Simulation summary

## Cu (space group I4/mmm)
MS2 results
atomic volume: 11.2 Å³ per atom
measured: Cu (Fm-3m): volume 11.81 Å³/atom (diffraction)

## Sb$_{3}$Se$_{3}$O (space group P6$_{3}$/m)
DFT-r2SCAN results
formation energy per atom: -0.42 eV per atom

## Mg$_{2}$Cd$_{2}$ZnS$_{5}$ (space group P1), ordered P1 structure with 55% unlike-atom pairs
DFT-PBEsol results
formation energy per atom: -0.97 eV per atom

## Ca2IrZnC (space group P4/mmm), at 20 GPa
DFT (LDA) results
DOS near E$_{F}$ (about ±0.2 eV): 0.430 states/eV per atom